First-principles data

Al₂BP₃ (I4̄m2, No. 119), -1% uniaxial strain along [100]
functional: DFT (PBEsol)
conduction-band effective mass: 0.32 m0

BN (F-43m), at 2 GPa
functional: PET-OMAD-S (machine-learned potential)
V/N: 5.8 Å³ per atom
observed: BN (F-43m) at ambient pressure: volume 5.91 Å³/atom (diffraction)

ScYGaN₃ (P3m1, No. 156)
functional: B3LYP
computed min. direct gap: 3.402 eV

rock-salt LiCl (Fm-3m)
functional: GW (G0W0@PBE)
computed bandgap energy: 9.24 eV
observed: band gap 9.5 eV (rock-salt, approximate)

CaZn₂Sb₂ (P3̄m1, No. 164), -0.5% biaxial strain in the (0001) plane
functional: DFT-LDA
V/N: 23.9 Å³ per atom
observed: unstrained CaZn2Sb2 (P-3m1): volume 25.50 Å³/atom (diffraction)

hcp Zn (P6₃/mmc, No. 194), +2.4% biaxial strain in the (0001) plane
functional: r2SCAN meta-GGA
phonon-limited basal-plane resistivity at 300 K: 8.427 μΩ·cm
phonon contribution to the c-axis resistivity at 300 K: 5.090 μΩ·cm
EPC constant λ: 0.472
mean free path of electrons at 300 K: 14.21 nm
observed: unstrained Zn (P63/mmc): resistivity 6 μΩ cm (along c, heading says room temperature, text says near 0 C); unstrained Zn (hcp, P63/mmc): electron–phonon coupling constant 0.38; unstrained Zn (hexagonal, P63/mmc): resistivity 5.9 μΩ cm (single crystal, in the basal plane, 298 K)

zincblende AlP, -0.8% biaxial strain in the (110) plane
functional: r2SCAN+D3(BJ)
V/N: 20.1 Å³ per atom

RuNi (P4/mmm, No. 123)
functional: r2SCAN meta-GGA
V/N: 12.1 Å³ per atom

L12 MgAg₃ (Pm3̄m, No. 221)
functional: WC
computed bandgap energy: 0.00 eV

breithauptite (NiSb) (P63/mmc), +1.5% uniaxial strain along [0001]
functional: DFT (PBEsol)
in-plane ρλ product: 9.363 10⁻¹⁶ Ω m²
(ρλ)_c: 10.22 10⁻¹⁶ Ω m²
strain-induced change in total energy: 1.480 meV atom⁻¹
uniaxial stress σ (positive in tension): 2.157 GPa

KYS2 (R-3m)
functional: DFT (PBEsol)
remark: without LO-TO splitting
highest phonon wavenumber at q = 0 (without LO–TO splitting): 270 cm⁻¹

ordered Ge₀.₅Si₀.₅C (P4̄m2, No. 115), +1% uniaxial strain along [001], other dimensions held
functional: PET-MAD-S 1.6 (machine-learned potential)
strain-induced change in total energy: 1.230 meV atom⁻¹
uniaxial stress σ (positive in tension): 3.471 GPa

alpha-quartz SiO2 (P3121), +1% biaxial strain in the (0001) plane
functional: DFT (PBEsol)
lowest zone-center optical phonon frequency (negative if imaginary): 115.3 cm⁻¹
direction-averaged lattice contribution to the thermal conductivity at 300 K: 4.189 W/(m K)
basal-plane (⊥ c) lattice thermal conductivity at T = 300 K: 3.465 W/(m K)
lattice thermal conductivity in the c direction at 300 K: 5.639 W/(m K)
Tr(κ_L)/3 at 300 K with zero isotopic mass variance: 4.198 W/(m K)
observed: unstrained SiO2 (P3121): thermal conductivity 6.4 W/(m K) (in the basal plane, 295 K, beam-offset square-pulsed source thermoreflectance); unstrained SiO2 (quartz, P3121): thermal conductivity 8.8 W/(m K) (283 K, soil constituent), thermal conductivity 13 W/(m K) (single crystal, along c, approximate value)

ordered Hf₀.₅Zr₀.₅C (P4/nmm, No. 129)
functional: DFT (PBEsol)
computed bandgap energy: 0.00 eV

MgZn₂O₃ (I4/mmm, No. 139)
functional: DFT-LDA
conduction-band effective mass: 0.25 m0

NiWMoAl (F-43m)
functional: DFT (PBEsol)
V/N: 14.1 Å³ per atom